First-principles data

According to r²SCAN, ScGaN2 (P4/mmm) has a mean atomic volume of 10.5 Å³/atom.

At the SevenNet-0 (machine-learned potential) level, Sc3YIn2B3N9 (P31m) shows a mean atomic volume of 11.3 Å³/atom.

According to SevenNet-l3i5 (machine-learned potential), Hf2AlC3 (P-3m1) has a mean atomic volume of 11.9 Å³/atom.

According to GGA-PBEsol, Au2PdInSn4 (P2/m) (+1.5% biaxial strain in the (001) plane) has a mean atomic volume of 23.4 Å³/atom.

At the SevenNet-l3i5 (machine-learned potential) level, NiMnV2O7 (C2) shows a mean atomic volume of 12.8 Å³/atom.

According to GGA-PBEsol, Ga2AsSb (P-4m2) (at 2 GPa) has a mean atomic volume of 24.9 Å³/atom.

According to LDA, Ge2SSe (Pmc2_1) has a mean atomic volume of 20.4 Å³/atom.

At the SevenNet-0+D3(BJ) (machine-learned potential) level, β-zirconium chloronitride shows a mean atomic volume of 17.5 Å³/atom. Experiment gives it a volume of 17.29 Å³/atom (diffraction).

According to LDA, CdHg2Te3 (Imm2) (-1.2% biaxial strain in the (001) plane) has a mean atomic volume of 33.6 Å³/atom.

According to optB86b-vdW, Ni (nickel) has a mean atomic volume of 10.6 Å³/atom. In experiments on Ni (Fm-3m), the volume is 10.94 Å³/atom (293 K, diffraction).

According to MACE-MPA-0 (machine-learned potential), ZrV2H4 (I4_1/a) has a mean atomic volume of 8.5 Å³/atom.

According to GGA-PBEsol, cubic perovskite SrNbO3 (Pm-3m) (+2.4% biaxial strain in the (001) plane) has a mean atomic volume of 13.6 Å³/atom. In experiments on unstrained SrNbO3 (Pnma), the volume is 13.07 Å³/atom (diffraction).

According to optB88-vdW, Zn5S3Se2 (R3m) has a mean atomic volume of 21.3 Å³/atom.

At the LAK level, WZ aluminium arsenide shows a mean atomic volume of 23.6 Å³/atom. In experiments on AlAs (F-43m), the volume is 22.67 Å³/atom (diffraction).

At the PET-MAD-S 1.6+D3(BJ) (machine-learned potential) level, PbLa2TiO6 (R-3) shows a mean atomic volume of 14.7 Å³/atom.

According to r²SCAN, cubic PbHfO3 (Pm-3m) (at 4 GPa) has a mean atomic volume of 13.6 Å³/atom. Experiment gives PbHfO3 (Pbam) at ambient pressure a volume of 14.12 Å³/atom (diffraction).

At the GGA-PBEsol level, La2CoCuSb4 (P-4m2) (-0.75% biaxial strain in the (001) plane) shows a mean atomic volume of 23.6 Å³/atom.

According to MACE-MPA-0 (machine-learned potential), NaCl-type terbium monoarsenide (+0.5% uniaxial strain along [110]) has a mean atomic volume of 25.2 Å³/atom. Measurements on unstrained TbAs (Fm-3m) find a volume of 24.73 Å³/atom (diffraction).

According to r²SCAN, Zr2WMoN4 (Cm) (-1% biaxial strain in the (001) plane) has a mean atomic volume of 11.0 Å³/atom.

At the LDA level, 1T-HfSe2 (P-3m1) shows a mean atomic volume of 23.3 Å³/atom.

At the GGA-PBE level, LiAlZr2O6 (Pmm2) shows a mean atomic volume of 13.1 Å³/atom.

At the MACE-MPA-0 (machine-learned potential) level, FeCo7 (Fmmm) (-3% biaxial strain in the (010) plane) shows a mean atomic volume of 10.8 Å³/atom.

At the PBE+D3(BJ) level, ZrSSe (C2/m) shows a mean atomic volume of 23.2 Å³/atom.

According to PBE+U, CdMn2P2O10 (Fddd) has a mean atomic volume of 11.4 Å³/atom.